Compound; Symmetry; System; Method; Volume [Å³ per atom]; observed
tetragonal Pd2CoIn; No. 139; -; PBEsol; 14.9; -
triclinic Ni2WO5; No. 2; -; r2SCAN+U; 10.5; -
triclinic GeTeS4; No. 2; -; r2SCAN+rVV10; 27.3; -
monoclinic Ga2HfO3; No. 14; -; r2SCAN; 14.0; -
Sr4TaP; F-43m; -; r2SCAN; 35.3; -
cubic YPt2In; No. 225; -; r2SCAN; 19.3; -
trigonal MoNi2ZnP3; No. 143; -; r2SCAN+rVV10; 13.4; -
rhombohedral potassium cyanide; No. 160; -; r2SCAN; 19.3; -
orthorhombic BaZnTi2N4; No. 40; -; r2SCAN; 16.7; -
wurtzite GeSi; No. 186; -; r2SCAN; 21.3; -
hexagonal Sc2Ge; No. 189; non-spin-polarized; r2SCAN; 20.6; -
rhombohedral HgNi3SbO8; No. 166; -; HSEsol; 13.8; -
orthorhombic Ge2Si; No. 74; -; r2SCAN; 21.8; -
trigonal TeSe2; No. 144; -; r2SCAN+D4; 30.0; -
tetragonal BaAg2SiS4; No. 121; -; r2SCAN+rVV10; 22.6; -
Fr2ScInCl6; Fm-3m; -; HSEsol; 32.8; -
orthorhombic Zn2FeScO5; No. 58; -; r2SCAN+U; 11.6; -
cubic HfZn; No. 221; non-spin-polarized; r2SCAN; 17.6; -
HfZr2N4; Pnma; -; r2SCAN; 12.4; -
Gd3RuO6; Ia-3; -; r2SCAN; 14.4; -
Ni2MoO5; I41/amd; -; r2SCAN; 12.5; -
monoclinic holmium orthovanadate; No. 14; -; r2SCAN; 12.2; HoVO4 (I41/amd): volume = 12.98 Å³/atom (diffraction)
tetragonal ZrNiCu2; No. 123; -; r2SCAN; 14.1; -
hexagonal dicalcium silicide; No. 189; -; r2SCAN+rVV10; 27.5; -
hexagonal Nb2Mn3Sn; No. 194; -; PBEsol; 14.5; -
rhombohedral Bi2SiSe5; No. 166; -; r2SCAN+rVV10; 27.9; -
hexagonal La2Be2GeSi; No. 186; -; r2SCAN; 20.7; -
orthorhombic FeP3N6; No. 72; -; r2SCAN+rVV10; 10.7; -
trigonal K3Ni3GeTa3O17; No. 156; -; r2SCAN; 10.9; -
monoclinic Pb2HfReO6; No. 12; -; r2SCAN; 13.4; -
D03 Ta3W; -; -; r2SCAN; 17.4; -
triclinic Cr2SiOSe4; No. 2; -; r2SCAN+rVV10; 20.6; -